DFT results

Within r2SCAN, ordered TaMoGe0.5Si0.5 [P4mm, #99] is found to have a V/N of 15.9 Å³ per atom.
Within r2SCAN+SOC, Ag2ZnGeS3Te [Cm, #8] is found to have a V/N of 23.4 Å³ per atom.
HgBi2F8 [C2/m] was studied in r2SCAN, where its V/N equals 15.5 Å³ per atom.
Within r2SCAN, Ru4NiPd3Si4 [I-42m, #121] (remark: doubtful) is found to have a V/N of 13.7 Å³ per atom.
Within r2SCAN+D3(BJ)-ATM, Li2RaGeSe4 [I-42m, #121] (under biaxial strain of -0.8% in the (001) plane) is found to have a V/N of 26.3 Å³ per atom.
Within r2SCAN, La2PtPdP2 [P-6m2] (+2% biaxial strain in the (0001) plane) is found to have a V/N of 21.6 Å³ per atom.
Within HSE06, Sr2Ca2Bi2S [I4/mmm, #139] (-3% [001] uniaxial strain) is found to have a V/N of 33.3 Å³ per atom.
Cs2PbZn2Se3S [Cm, #8] was studied in PET-OMat-S (machine-learned potential), where its V/N equals 31.2 Å³ per atom.
ordered InSe0.75S0.25 [R3m, #160] (+1% [11-20] uniaxial strain) was studied in r2SCAN+D3(BJ), where its V/N equals 28.9 Å³ per atom.
SnSi4Ge2C [Pm, #6] (under biaxial strain of -1% in the (001) plane) was studied in r2SCAN, where its V/N equals 19.2 Å³ per atom.
Within r2SCAN, Hf2ZrCo3Zn3In3 [Imm2, #44] is found to have a V/N of 16.0 Å³ per atom.
Within HSE12s, ZrMnZn4 [F-43m, #216] (remark: doubtful) is found to have a V/N of 16.6 Å³ per atom.
HfRhPtPd [Pmmm] was studied in SevenNet-l3i5 (machine-learned potential), where its V/N equals 16.1 Å³ per atom.
Within PET-OMat-S (machine-learned potential), Ta5Ge [P2/m, #10] is found to have a V/N of 17.7 Å³ per atom.
Ba4Zr3PbO12 [Im-3m, #229] (+0.8% [111] uniaxial strain) was studied in HSE06, where its V/N equals 15.0 Å³ per atom.
Within PBEsol, KZn2AlS4 [I-42m] is found to have a V/N of 21.8 Å³ per atom.
MgHgTe2 [P-4m2] (-0.5% biaxial strain in the (001) plane) was studied in vdW-DF3-opt1, where its V/N equals 34.2 Å³ per atom.
Within WC, ordered Mg0.6Zn0.4O [R-3m, #166] is found to have a V/N of 9.6 Å³ per atom.
Pb3S2Se [C2/c, #15] was studied in rev-vdW-DF2, where its V/N equals 28.2 Å³ per atom.
D1a WNi4 (-1.2% [110] uniaxial strain) was studied in MEAM (force field), where its V/N equals 11.6 Å³ per atom. Experiment gives unstrained WNi4 (I4/m) a volume of 11.67 Å³/atom (diffraction).
Within r2SCAN, MgCdZnTe3 [P2, #3] is found to have a V/N of 29.1 Å³ per atom.
AgCu2SbTe4 [I-42m, #121] (at 6 GPa) was studied in r2SCAN+SOC, where its V/N equals 26.9 Å³ per atom.
Within r2SCAN, ordered Ga0.6Al0.4P0.4Sb0.6 [R3m, #160] is found to have a V/N of 25.3 Å³ per atom.
Within PET-OMAD-S (machine-learned potential), TiCu3 [P4/mmm, #123] is found to have a V/N of 12.4 Å³ per atom.
YGaF6 [Fm-3m, #225] was studied in LDA, where its V/N equals 16.1 Å³ per atom.
YScV2O8 [I-4, #82] was studied in PET-OMat-S (machine-learned potential), where its V/N equals 11.5 Å³ per atom.
MgRh5 [P-62m, #189] (under biaxial strain of -1% in the (0001) plane) was studied in PBEsol, where its V/N equals 13.7 Å³ per atom.
rock-salt cesium fluoride [Fm-3m, #225] (-0.8% [001] uniaxial strain) was studied in PET-OMAD-S (machine-learned potential), where its V/N equals 26.2 Å³ per atom. Measurements on unstrained CsF (Fm-3m) find a volume of 27.11 Å³/atom (diffraction).
RbK2ReO4 [I-4, #82] was studied in SevenNet-0 (machine-learned potential), where its V/N equals 20.8 Å³ per atom.
CoFeB2 [Amm2, #38] was studied in PBEsol, where its V/N equals 7.6 Å³ per atom.
BeZnSe2 [Cm] was studied in PET-MAD-S 1.6+D3(BJ) (machine-learned potential), where its V/N equals 19.4 Å³ per atom.
Within PBEsol, Hf2Ta2CN [Cmmm, #65] is found to have a V/N of 14.5 Å³ per atom.